| crystal | symmetry | system | lab value | method | remark | ω_max(Γ) [cm⁻¹] |
|---|---|---|---|---|---|---|
| MgZn₂Te₃ | #156 | - | - | GGA-PBEsol | without LO-TO splitting | 277 |
| alpha-Sn | - | - | Sn (alpha (diamond cubic), Fd-3m): highest zone-centre phonon = 196.7 cm⁻¹ (film, 300 K, Raman mapping) | GGA-PBE | without LO-TO splitting | 174 |
| CaNiCl₃ | #221 | - | - | GGA-PBEsol | without LO-TO splitting | 310 |
| NaCl-type InTe | - | at 1.5 GPa | - | GGA-PBEsol | without LO-TO splitting | 98 |
| Sc₃InN₄ | #139 | - | - | GGA-PBEsol | without LO-TO splitting | 521 |
| tetragonal TiH₂ | - | at 6 GPa | - | PET-OMAD-S (machine-learned potential) | without LO-TO splitting | 1383 |
| cubic Li₂S | - | at 10 GPa | Li2S (Fm-3m) at ambient pressure: highest zone-centre phonon = 373 cm⁻¹ (powder, Raman spectroscopy) | GGA-PBE | without LO-TO splitting | 462 |
| AlBNP | #156 | -1.5% uniaxial strain along [1-100], other dimensions held | - | GGA-PBEsol | without LO-TO splitting | 863 |
| ZnO | #216 | +1.2% biaxial strain in the (001) plane | ZnO (P63mc): highest zone-centre phonon = 552 cm⁻¹ (the silent B1 mode, at 10 K, by inelastic neutron scattering, on a single crystal) | PBE+D3 | without LO-TO splitting | 401 |
| ScGaN₂ | #166 | at 4 GPa | - | GGA-PBEsol | without LO-TO splitting | 652 |
| W₄Nb | #166 | - | - | GGA-PBEsol | without LO-TO splitting | 254 |
| Hf₂TiC₃ | #71 | - | - | PET-OMAD-S (machine-learned potential) | without LO-TO splitting | 660 |
| AlB2-type ZrB₂ | #191 | - | - | DFT-LDA | without LO-TO splitting | 798 |
| zinc-blende GaAs | F-43m | +0.75% shear strain between [110] and [001] | unstrained GaAs (F-43m): highest zone-centre phonon = 268.2 cm⁻¹ (far-infrared ellipsometry) | GGA-PBEsol | without LO-TO splitting | 269 |
| Ga3PSb2 | Imm2 | - | - | GGA-PBEsol | without LO-TO splitting | 346 |
| ZrN | #225 | on the lattice of ZrC | - | r²SCAN | without LO-TO splitting | 410 |
| Li₂AgAl | #216 | - | - | GGA-PBEsol | without LO-TO splitting | 407 |
| Co₂ZrSi₂ | #139 | at 5 GPa | - | PET-OMAD-S (machine-learned potential) | without LO-TO splitting | 535 |
| Ba₂N | #166 | +3% biaxial strain in the (0001) plane | - | optB88-vdW | without LO-TO splitting | 302 |
| wurtzite CdS | #186 | at 6 GPa | CdS (F-43m): highest zone-centre phonon = 246 cm⁻¹ (film, 4.1 nm, 100 K, in situ resonant Raman) | GGA-PBEsol | without LO-TO splitting | 334 |
| Na2Te | Fm-3m | - | - | optB88-vdW | without LO-TO splitting | 173 |
| HgZn₂S₂Te | #156 | - | - | PET-OMAD-S (machine-learned potential) | without LO-TO splitting | 315 |
| KNa2Sb | Fm-3m | at 1.5 GPa | - | GGA-PBEsol | without LO-TO splitting | 158 |
| tetragonal Pt₂Si | - | at 3 GPa | - | SevenNet-l3i5 (machine-learned potential) | doubtful: this method may have relaxed the cell to another structure than the given one; without LO-TO splitting | 292 |
| wurtzite AlN | P63mc | at 5 GPa | AlN (F-43m): highest zone-centre phonon = 646 cm⁻¹ (film, infrared spectroscopic ellipsometry) | PET-OMAD-S (machine-learned potential) | without LO-TO splitting | 733 |
| Na₃VSe₄ | #217 | - | - | GGA-PBEsol | without LO-TO splitting | 343 |
| γ′-TaCo₃ | - | - | - | MACE-MPA-0 (machine-learned potential) | without LO-TO splitting | 231 |
| ZrSiC₂ | #160 | - | - | SevenNet-l3i5 (machine-learned potential) | without LO-TO splitting | 735 |
| NiAs-type SnCu | P63/mmc | - | - | GGA-PBEsol | without LO-TO splitting | 238 |
| Zr₂TaSbN₄ | #187 | - | - | MACE-MPA-0 (machine-learned potential) | without LO-TO splitting | 641 |
| Ca₂PI | #166 | - | - | GGA-PBEsol | without LO-TO splitting | 255 |
| diamond (C) | - | +1.6% uniaxial strain along [001] | unstrained C (diamond, Fd-3m): highest zone-centre phonon = 1331 cm⁻¹ (Raman) | GGA-PBE | without LO-TO splitting | 1288 |